DFT results

[PET-OMAD-S (machine-learned potential)] SrCd3S4 [P4/mmm, no. 123]: lowest ω_opt(Γ) (< 0 if imaginary) = 28.97 cm⁻¹
[MACE-MPA-0+D3(BJ) (machine-learned potential)] Be2AgGaSe4 [I-42m, no. 121]: bulk modulus = 67 GPa
[LDA] P3S3O2 [I4/mmm, no. 139] (remark: doubtful: it includes the strain energy of another functional's geometry): E_f = -0.44 eV atom⁻¹
[HSE06] MoPd5 [Cmmm, no. 65] (remark: without LO-TO splitting): highest optical phonon frequency at Γ = 225 cm⁻¹
[RS-DDH] Cs2TiSe3 [Cmcm, no. 63], (010) biaxial strain, ε = +1%: computed energy band gap = 2.40 eV
[r2SCAN] Cs3Au2I [P4/mmm, no. 123]: E_f = -0.87 eV atom⁻¹
[PBEsol] Mg5AsP7 [Cm, no. 8]: volume per atom = 18.3 Å^3/atom
[r²SCAN-L] SrAg2GaGe [Imm2, no. 44]: computed energy band gap = 0.00 eV
[PBEsol] Sr2CdO3 [P-3m1, no. 164]: computed minimum vertical band gap = 2.362 eV
[r2SCAN] MgCd3Se2S2 [Cmm2, no. 35]: average electron effective mass = 0.17 m_0
[HSEsol] NbAu4 [I4/m], -0.8% uniaxial strain along [001]: computed energy band gap = 0.00 eV
[HSE06] Co2AgGa2 [P-3m1, no. 164] (remark: doubtful; without LO-TO splitting): highest optical phonon frequency at Γ = 255 cm⁻¹
[r2SCAN] GeO2 [Ibam, no. 72]: volume per atom = 14.6 Å^3/atom; vs experiment: GeO2 (P42/mnm): volume 9.26 Å³/atom (diffraction)
[r2SCAN] BaWSe4 [I4_1/amd, no. 141], (001) biaxial strain, ε = -1% (remark: doubtful): ⟨ε_∞⟩ = 5.127, static refractive index n(0) averaged over directions = 2.264
[B3PW91] MgCu2HfTe4 [I-42m]: computed energy band gap = 2.13 eV
[rVV10] GeSbS3 [R-3, no. 148], same cell size and shape as GeSbSe3: lowest ω_opt(Γ) (< 0 if imaginary) = 44.69 cm⁻¹
[revTPSS] Cs3RbBr4 [Cmmm] (remark: doubtful: it includes the strain energy of another functional's geometry): E_f = -1.91 eV atom⁻¹
[DD-RSH-CAM] ZnTe [P3m1, no. 156]: computed minimum vertical band gap = 2.567 eV; vs experiment: ZnTe (cubic, F-43m): band gap 2.26 eV (300 K)
[HSE06] TiPtAg [P4/nmm, no. 129]: volume per atom = 16.2 Å^3/atom
[LDA] MgSO4 [Pmn21]: E_f = -2.30 eV atom⁻¹; vs experiment: MgSO4 (orthorhombic): formation enthalpy -1278.2 kJ/mol (298 K)
[r²SCAN-L] BaPbBO3Br [P3, no. 143], (0001) biaxial strain, ε = -2.4%: E_strained − E_unstrained = 7.404 meV per atom, mean in-plane stress (negative in compression) = -1.984 GPa
[PBEsol] Cs2RbKH4 [Cmmm, no. 65]: static dielectric constant = 14.3
[MGGAC] ilmenite-type MnNiO3 [R-3], -3% biaxial strain in the (0001) plane: magnetization M = 0.20 μB per atom; vs experiment: unstrained MnNiO3 (R-3): saturation moment per atom 0.088 μB (298 K, room temperature, not ground state)
[PBEsol] BeZn4SeTe4 [Imm2], +0.75% biaxial strain in the (001) plane: static dielectric constant = 11.2